DFT results

crystal & space group & case & method & remark & result & observed \\
\hline
HfMoGe & Pnma & - & r2SCAN meta-GGA & - & mean atomic volume 17.0 A^3/atom & - \\
Zr8Al4CN3 & P-3m1 & F_{N} center (site 2 of 2), 1/9 substitution & r2SCAN+D3(BJ)-ATM & - & DOS near EF (about ±0.4 eV) 0.401 states/eV per atom & - \\
1T-SnSe2 & - & Na_{Sn} center, 1/9 substitution & r2SCAN+D3(BJ) & - & ΔE_sub 1.36 eV & - \\
Au6In5Bi & R32 & - & r2SCAN meta-GGA & - & density 11.87 g/cm^3; mean nearest-neighbour distance 2.804 Å; a-axis length 7.545 Å; lattice parameter c 16.73 Å; average distance from Bi to its 6 nearest neighbors 2.977 Å; average distance from In to its 6 nearest neighbors 2.857 Å & - \\
MgHgZnCdS4 & Cm & - & HSE06 hybrid DFT & doubtful: it includes the strain energy of another functional's geometry & enthalpy of mixing ΔH_mix from the Cm end members Hg2ZnCdS4 and Mg2ZnCdS4 -3.648 meV atom⁻¹ & - \\
(100) TiCoPtGa surface & I-4m2 & 7.7 Å thick & SCAN+rVV10 & - & DOS near EF (about ±0.2 eV) 0.629 states/eV per atom & - \\
(001) CoGa2Al6 surface & Immm & 12.4 Å thick & PBEsol+DMFT & - & calculated bandgap energy 0.00 eV & - \\
(100) YSeF surface & P4/nmm & 11.5 Å thick & HSE06 hybrid DFT & - & valence band maximum below the vacuum level 5.83 eV & - \\
(110) Hf3TaRh2 surface & P4/mmm & 9.2 Å thick & r2SCAN+SOC & doubtful: it includes the strain energy of another functional's geometry & E_surf 1.97 J/m^2 & - \\
Sr2Pd4PSb3 & P-4m2 & As_{P} center, 1/4 substitution & r2SCAN+rVV10+SOC & doubtful: it includes the strain energy of another functional's geometry & ΔE_sub -0.30 eV & - \\
fergusonite YNbO4 & C2/c & Hf substituting for Nb, 1 in 4 & GGA-PBEsol & doubtful: the moment doesn't fit the electron count, so bands are partly filled on this k-mesh & calculated maximum bandgap in the neighbourhood of the Fermi energy 3.525 eV; calculated E_gap (HOMO-LUMO) 0.000 eV & undoped YNbO4 (C2/c): optical gap 4.3 eV (luminescence excitation spectrum) \\
Cs2In2As2S & - & (110) film, about 12 Å thick (on the ordered crystal's own axes), with Tl for the outermost Cs & HSE06 hybrid DFT & - & calculated bandgap energy 1.98 eV & - \\
(100) LiRaAgAs2 surface & I-4m2 & 6.9 Å thick & HISS & - & calculated bandgap energy 0.00 eV & - \\
Pu2O3 & P-3m1 & - & PBEsol+U & - & maximum spin magnetic moment on a single atom 4.254 μB & ordered moment 0.6 μB (powder, for Pu, neutron diffraction below the Neel temperature of 19 K) \\
YPd4Zn8 & C2/m & neutral v_{Zn} center (site 1 of 4), 26-atom host supercell, chemical potentials taken from the elemental phases & r2SCAN+rVV10 & - & defect formation energy 1.04 eV & - \\
MnMo5Ru2C4N4 & Cm & middle pair & r2SCAN meta-GGA & - & shortest Mn–Mn distance 3.896 Å & - \\